Computed values

With MACE-MPA-0+D3(BJ) (machine-learned potential), we obtain for Ga₂GeSe (I4̄2d) (under 8 GPa pressure) a mean atomic volume of 21.3 Å³/atom.
Calculations on BaCaAu₄Si₄ (Cmmm) with MACE-MPA-0 (machine-learned potential) yield a mean atomic volume of 20.7 Å³/atom.
With r2SCAN+D3(BJ)-ATM, we obtain for Cs₂CaS₂ (Ibam) a mean atomic volume of 37.4 Å³/atom.
With GGA-PBEsol, we obtain for ZrTiGe (I4/mmm) a mean atomic volume of 17.6 Å³/atom.
Calculations on CrMo2Ru6Si3 (Immm) with r²SCAN (remark: doubtful: it relaxed to a cell whose proportions differ from the given one's by over 8%) yield a mean atomic volume of 13.4 Å³/atom.
With GGA-PBEsol, we obtain for Ba₃Sc₂O₇ (I4/mmm) a mean atomic volume of 15.3 Å³/atom.
With optPBE-vdW, we obtain for B1 indium nitride a mean atomic volume of 13.2 Å³/atom. In the lab, InN (P63mc) shows a volume of 15.39 Å³/atom (diffraction).
Calculations on gamma-Ge3N4 (Fd-3m) (-2% uniaxial strain along [001]) with Hartree-Fock yield a mean atomic volume of 9.5 Å³/atom.
Calculations on La₂MnO₄ (I4/mmm) with HSE (remark: not the ground state) yield a mean atomic volume of 14.9 Å³/atom.
With optB88-vdW, we obtain for Ag₃In (Pmm2) (remark: doubtful: it relaxed to a cell whose proportions differ from the given one's by over 8%) a mean atomic volume of 18.9 Å³/atom. Experiment gives Ag3In (Pm-3m) a volume of 17.79 Å³/atom (diffraction).
Calculations on Li2MgZnAs2 (P-4m2) (1 + 1 superlattice) with r²SCAN yield a mean atomic volume of 18.3 Å³/atom.
With HSE12, we obtain for CaCu₂Si₂N (Fmmm) a mean atomic volume of 14.8 Å³/atom.
With GGA-PBEsol, we obtain for SrAg₂Te₂ (P3̄m1) a mean atomic volume of 28.0 Å³/atom.
With GGA-PBEsol, we obtain for Cs₂SrCd₂S₄ (C2/m) a mean atomic volume of 29.3 Å³/atom.
With r²SCAN, we obtain for AlB2-type titanium diboride (-1.2% (101̄0) biaxial strain) a mean atomic volume of 8.3 Å³/atom. In experiments on unstrained TiB2 (P6/mmm), the volume is 8.55 Å³/atom (diffraction).
Calculations on Mg6Pd2Cu (P-3m1) with PET-MAD-S 1.6 (machine-learned potential) yield a mean atomic volume of 17.4 Å³/atom.
With HSE, we obtain for Ti₃TaGe₂ (P3̄m1) a mean atomic volume of 15.7 Å³/atom.
Calculations on NiAgCu3Al2 (Cm) with GGA-PBEsol yield a mean atomic volume of 12.7 Å³/atom.
Calculations on KrH₂ (P4₂/mnm) with r2SCAN+rVV10 (remark: doubtful) yield a mean atomic volume of 27.6 Å³/atom.
Calculations on HfCo₂Au (P4/mmm) with r²SCAN yield a mean atomic volume of 14.2 Å³/atom.
With GGA-PBEsol, we obtain for SnGe (P-6m2) (-1% uniaxial strain along [0001]) a mean atomic volume of 28.3 Å³/atom.
With optB88-vdW, we obtain for HfTaZn₂ (P4/mmm) a mean atomic volume of 16.7 Å³/atom.
With r²SCAN, we obtain for Fe₂NiSn (F4̄3m) a mean atomic volume of 13.4 Å³/atom.
Calculations on YbRu₂P₂ (I4/mmm) with r²SCAN yield a mean atomic volume of 15.6 Å³/atom.